{"compound": "zincblende GaAs", "space_group": "F-43m, no. 216", "system": "-1.5% biaxial strain in the (001) plane", "method": "GW (G0W0@PBE)", "calculated band gap [eV]": 1.42, "expt.": "unstrained GaAs (zincblende, F-43m): band gap = 1.42 eV (300 K, spectroscopic ellipsometry)"}